Simulation summary

- ZnGd in Pm-3m, at 4 GPa: CHGNet 0.3.0 (machine-learned potential) cell volume per atom 22.4 Å3/atom [experiment: ZnGd (Pm-3m) at ambient pressure: volume 23.68 Å³/atom (diffraction)]
- Ga8P3As2Sb3 in Pm: DFT (PBE) cell volume per atom 24.8 Å3/atom
- MnTiSr2O6 in P4/mmm, +2.4% uniaxial strain along [110]: PET-OMat-S (machine-learned potential) (remark: not the ground state) cell volume per atom 12.1 Å3/atom
- AlMgNaO3 in C2/c: r2SCAN meta-GGA cell volume per atom 11.3 Å3/atom